Calculated properties

BiCuOTe (space group P4/nmm) / r2SCAN / atomic volume: 20 Å^3/atom
GeSn2Si3N8 (space group Pm) / PBEsol / atomic volume: 13 Å^3/atom
CoFe₃B₄ (space group Imm2) / PBEsol / atomic volume: 8 Å^3/atom
tetragonal strontium hafnate (space group I4/mcm) / SevenNet-0 (machine-learned potential) / atomic volume: 14 Å^3/atom
V₄CaNa₂O₁₂ (space group P4/nbm) / PBEsol / atomic volume: 14 Å^3/atom
NiPtGe (space group Pmmn) / PET-MAD-S 1.6 (machine-learned potential) / atomic volume: 14 Å^3/atom
ordered Ti₀.₅Zr₀.₅Ge₀.₅Si₁.₅ (space group C222) / PBEsol / atomic volume: 15 Å^3/atom
TiSiS₄ (space group P4̄m2) / PBE+D3(BJ) / atomic volume: 22 Å^3/atom
Ni₃PtFe₂ (space group P4/mmm) / MACE-MPA-0 (machine-learned potential) / atomic volume: 12 Å^3/atom
Al₆FeMo (space group C2/m) / PBEsol / atomic volume: 14 Å^3/atom
Co₅Fe (space group P2/m) / PBEsol / atomic volume: 11 Å^3/atom
Zn6P3IBr2 (space group P31m) / PBEsol / atomic volume: 24 Å^3/atom
SnMo₂TiS₈ (space group C2/m) / GFN1-xTB (tight binding) / atomic volume: 19 Å^3/atom
Ge₃ZnO₄ (space group Cmmm) / PBE / atomic volume: 13 Å^3/atom
Sc3GaO6 (space group R3) / MACE-MPA-0+D3(BJ) (machine-learned potential) / atomic volume: 12 Å^3/atom
δ1-molybdenum mononitride / PET-OMAD-S (machine-learned potential) / atomic volume: 10 Å^3/atom; vs measured: MoN (P63mc): volume 10.01 Å³/atom (diffraction)
Fe₅Mn (space group P2/m) / PBEsol / atomic volume: 11 Å^3/atom
Ga₂NiSe₄ (space group I4̄2m) / PBE / atomic volume: 24 Å^3/atom
CoCu (space group P2/m) / SevenNet-0 (machine-learned potential) / atomic volume: 11 Å^3/atom
zinc-blende tin carbide / PET-OMat-S (machine-learned potential) / atomic volume: 16 Å^3/atom
TiWO₄ (space group Pmn2₁) / MACE-MPA-0 (machine-learned potential) (remark: doubtful: it relaxed to a cell whose proportions differ from the given one's by over 8%) / atomic volume: 12 Å^3/atom
ordered BiSbS₁.₅Te₁.₅ (space group Cm) / PBE+D3(BJ) / atomic volume: 28 Å^3/atom
VHfO₄ (space group P2₁/c) / PBEsol / atomic volume: 11 Å^3/atom
Ga₄N₃As (space group Cm) / PBEsol / atomic volume: 14 Å^3/atom